Computed values

At the hybrid DFT (HSE06) level, Cu3AsS4 (P-43m) shows an electronic density of states near the Fermi level (within about 0.4 eV) of 0.138 states/eV per atom.
According to DFT (r2SCAN), iron substituting for copper in Nb-Pd-Cu compound NbPd6Cu (P4/mmm) (on 1 of 4 sublattice sites) has an electronic density of states near the Fermi level (within about 0.4 eV) of 0.636 states/eV per atom, a spin polarization near the Fermi level of -5.14 %, a net spin magnetisation per cell of 4.518 μ_B and a largest local spin magnetic moment μ_spin of 3.663 μ_B.
At the DFT (r2SCAN) level, a neutral ruthenium-on-lutetium antisite defect in lutetium ruthenium germanide (Lu4Ru7Ge6) (Im-3m) (34-atom host supercell) shows an electronic density of states near the Fermi level (within about 0.4 eV) of 0.685 states/eV per atom.
At the r2SCAN+SOC level, Hf8CN7 (P2/m) shows an electronic density of states near the Fermi level (within about 0.4 eV) of 0.213 states/eV per atom.
According to hybrid DFT (HSE06), lutetium substituting for platinum in delafossite PtCoO2 (on 1 of 7 sublattice sites) has an electronic density of states near the Fermi level (within about 0.4 eV) of 0.096 states/eV per atom.
According to HSEsol, iodine substituting for bromine (site 2 of 3) in lanthanum gold bromide (La4AuBr5) (C2/m) (on 1 of 15 sublattice sites) has an electronic density of states near the Fermi level (within about 0.4 eV) of 0.405 states/eV per atom.
At the hybrid DFT (HSE06) level, nickel substituting for niobium in 1T-niobium diselenide (doped with 25% nickel) shows an electronic density of states near the Fermi level (within about 0.4 eV) of 0.469 states/eV per atom.
According to r2SCAN+SOC, the Ca-Ta-Ru compound CaTa2Ru3 (P4/mmm) has an electronic density of states near the Fermi level (within about 0.4 eV) of 0.496 states/eV per atom.
According to LAK, a neutral interstitial nitrogen atom in Ca-Rh compound CaRh2 (Fd-3m) (24-atom host supercell) has an electronic density of states near the Fermi level (within about 0.4 eV) of 0.749 states/eV per atom.
According to BEEF-vdW, gallium substituting for boron (site 3 of 3) in hafnium boride (Hf2B3) (Cmcm) (on 1 of 30 sublattice sites) has an electronic density of states near the Fermi level (within about 0.4 eV) of 0.293 states/eV per atom.
At the hybrid DFT (HSE06) level, Sc6WSi7 (C2/c) (far pair) (remark: doubtful: the average over energy may be far from the value at the Fermi level itself, and can even change the other way) shows an electronic density of states near the Fermi level (within about 0.4 eV) of 0.375 states/eV per atom.
According to DFT (r2SCAN), cobalt substituting for iridium in Y-Ir-In compound Y4IrIn (F-43m) (on 1 of 4 sublattice sites) has an electronic density of states near the Fermi level (within about 0.4 eV) of 0.788 states/eV per atom.
As measured, Fe2B (I4/mcm) has an ordered moment of 1.9 μB (tetragonal CuAl2-type, for Fe). At the DFT (PBEsol) level, tetragonal diiron boride shows an electronic density of states near the Fermi level (within about 0.4 eV) of 0.875 states/eV per atom, a spin polarization near the Fermi level of -4.66 % and a largest local spin magnetic moment μ_spin of 1.691 μ_B.
At the DFT (r2SCAN) level, Pt substituting for Y in CrB-type YSi (Cmcm) (6.25% Pt) shows an electronic density of states near the Fermi level (within about 0.4 eV) of 0.491 states/eV per atom.
According to OFR2, gallium substituting for aluminum (14-fold site) in Pt-Ni-Al compound PtNi2Al3 (P4/mmm) (on 1 of 12 sublattice sites) has an electronic density of states near the Fermi level (within about 0.4 eV) of 0.407 states/eV per atom.
According to DFT (r2SCAN), manganese substituting for vanadium (6-fold site) in Nb-V compound NbV2 (P63/mmc) (on 1 of 24 sublattice sites) has an electronic density of states near the Fermi level (within about 0.4 eV) of 0.906 states/eV per atom.
According to DFT (r2SCAN), Ba3Zn4Ga2 (C2/m) (remark: doubtful: the cells may differ in a second way, such as a distortion that only some of them made, so their differences needn't come from the stated change) has an electronic density of states near the Fermi level (within about 0.4 eV) of 0.764 states/eV per atom.
At the rev-vdW-DF2 level, the Sc-Co-Ga compound Sc2Co3Ga (P63/mmc) shows an electronic density of states near the Fermi level (within about 0.4 eV) of 1.228 states/eV per atom.
According to DFT (LDA), the Ta-Co compound TaCo3 (P63/mmc) has an electronic density of states near the Fermi level (within about 0.4 eV) of 1.173 states/eV per atom.
According to DFT (r2SCAN), a neutral Pt vacancy in Ti3PtSi4 (Pm) (32-atom cell) has an electronic density of states near the Fermi level (within about 0.4 eV) of 0.546 states/eV per atom.
According to TM, a neutral interstitial boron atom in Rh-Ga compound Rh7Ga (Fm-3m) (32-atom host supercell) (remark: doubtful: the average over energy may be far from the value at the Fermi level itself, and can even change the other way) has an electronic density of states near the Fermi level (within about 0.4 eV) of 1.003 states/eV per atom.
According to DFT (LDA), strontium gold antimonide (SrAu4Sb) (F-43m) has an electronic density of states near the Fermi level (within about 0.4 eV) of 0.338 states/eV per atom.
According to r2SCAN+rVV10, Ti3MnRh2 (P4/mmm) has an electronic density of states near the Fermi level (within about 0.4 eV) of 0.693 states/eV per atom.
At the DFT (r2SCAN) level, Hf4CN3 (C2/m) shows an electronic density of states near the Fermi level (within about 0.4 eV) of 0.255 states/eV per atom.